Calculated properties

Within LDA, hexagonal Mn$_{3}$Ga in P-6m2, no. 187 is found to have an electronic DOS in a window of about ±0.4 eV centered on the Fermi energy of 1.147 states/eV per atom, a near-E$_{F}$ spin polarization of -7.69 % and a largest local spin magnetic moment μ$_{spin}$ of 0.550 μ_B. As measured, Mn3Ga (I4/mmm) has an ordered moment of 3 μB (powder, for Mn, neutron diffraction).